Calculated properties

Q: What does PET-MAD-S 1.6+D3(BJ) (machine-learned potential) give for Ag2ZrCl6 (R-3) (-2% biaxial strain in the (0001) plane)?
A: The mean atomic volume is 23.9 A^3/atom.

Q: What does PBEsol give for cubic NiZrF6 (No. 225) (-1.5% (001) biaxial strain)?
A: The mean atomic volume is 15.4 A^3/atom.

Q: What does HSE06 give for rhombohedral ZnIn4P4Se (No. 160)?
A: The mean atomic volume is 25.3 A^3/atom.

Q: What does HSE06 give for orthorhombic SrTaO3 (No. 74)?
A: The mean atomic volume is 13.0 A^3/atom.

Task: estimate the r2SCAN result for monoclinic Na2ThBr2I4 (No. 12).
Answer: mean atomic volume 44.5 A^3/atom

Task: estimate the HISS result for SbGa3N2As2 (P3m1) (remark: doubtful: this method may have relaxed the cell to another structure than the given one).
Answer: mean atomic volume 17.3 A^3/atom

Task: estimate the HSEsol result for orthorhombic TiRhNiCu (No. 47).
Answer: mean atomic volume 12.2 A^3/atom

Q: What does PBEsol give for tetragonal In4AlP5 (No. 119)?
A: The mean atomic volume is 24.3 A^3/atom.

Task: estimate the rVV10 result for cubic ZrN.
Answer: mean atomic volume 12.4 A^3/atom
Experiment gives it a volume of 11.99 Å³/atom (diffraction).

Task: estimate the PBEsol result for trigonal InAl2PAs2 (No. 156) (uniaxial strain ε = -1% along [0001]).
Answer: mean atomic volume 23.6 A^3/atom

Task: estimate the MACE-MPA-0 (machine-learned potential) result for cubic Mg3HgTe4 (No. 215).
Answer: mean atomic volume 35.3 A^3/atom

Q: What does HSE06 give for orthorhombic GeO2 (No. 46)?
A: The mean atomic volume is 19.8 A^3/atom.
In the lab, GeO2 (P42/mnm) shows a volume of 9.22 Å³/atom (diffraction).

Q: What does PBEsol give for tetragonal KNa2VSe4 (No. 121)?
A: The mean atomic volume is 28.6 A^3/atom.

Q: What does PBEsol give for monoclinic Sn2TaNbO7 (No. 8) (uniaxial strain ε = +2% along [001])?
A: The mean atomic volume is 13.9 A^3/atom.

Task: estimate the AM05 result for MgAs2P2 (P21/c).
Answer: mean atomic volume 21.4 A^3/atom

Task: estimate the r2SCAN result for rhombohedral BaTiO3 (No. 160) (+0.8% (0001) biaxial strain).
Answer: mean atomic volume 13.2 A^3/atom
Measurements on unstrained BaTiO3 (R3m) find a volume of 12.84 Å³/atom (diffraction).

Task: estimate the r2SCAN result for trigonal LuAl2Si2 (No. 164) (-0.8% (0001) biaxial strain).
Answer: mean atomic volume 19.0 A^3/atom

Task: estimate the N12 result for cubic Al3InN4 (No. 215).
Answer: mean atomic volume 11.3 A^3/atom

Task: estimate the PET-MAD-S 1.6 (machine-learned potential) result for orthorhombic Ca4ZnCd3Si4 (No. 44).
Answer: mean atomic volume 23.1 A^3/atom

Task: estimate the LDA result for rhombohedral BaCuZnAl (No. 160).
Answer: mean atomic volume 22.5 A^3/atom

Q: What does PET-OMAD-S+D3(BJ) (machine-learned potential) give for tetragonal NaLi2BN2 (No. 139)?
A: The mean atomic volume is 10.0 A^3/atom.

Q: What does r2SCAN+SOC give for orthorhombic Cu3Zn5 (No. 65)?
A: The mean atomic volume is 12.8 A^3/atom.

Task: estimate the mBEEF result for cubic RbSrIrH6 (No. 216).
Answer: mean atomic volume 14.2 A^3/atom

Task: estimate the r2SCAN result for rhombohedral Ca2BiBr (No. 166) (uniaxial strain ε = -1% along [0001]).
Answer: mean atomic volume 32.8 A^3/atom

Q: What does SOGGA11 give for tetragonal TiAuIn2 (No. 123)?
A: The mean atomic volume is 20.0 A^3/atom.

Q: What does MS-PBEl give for tetragonal ZrPdNiSi2 (No. 119)?
A: The mean atomic volume is 14.7 A^3/atom.

Q: What does PBEsol+D3 give for hexagonal BCl3 (No. 176)?
A: The mean atomic volume is 23.5 A^3/atom.
Experimentally, BCl3 (P63/m) has a volume of 26.21 Å³/atom (diffraction).

Task: estimate the r2SCAN result for orthorhombic Zr5Al (No. 65).
Answer: mean atomic volume 21.8 A^3/atom

Task: estimate the LDA result for tetragonal Mg3ZnIn2 (No. 123).
Answer: mean atomic volume 20.6 A^3/atom

Q: What does HISS give for monoclinic Ga3AlPN3 (No. 6) (uniaxial strain ε = -0.8% along [100])?
A: The mean atomic volume is 12.8 A^3/atom.

Task: estimate the r2SCAN-L result for cubic KBaSb (No. 216).
Answer: mean atomic volume 46.0 A^3/atom

Q: What does MS1 give for half-Heusler CoNbSb?
A: The mean atomic volume is 17.2 A^3/atom.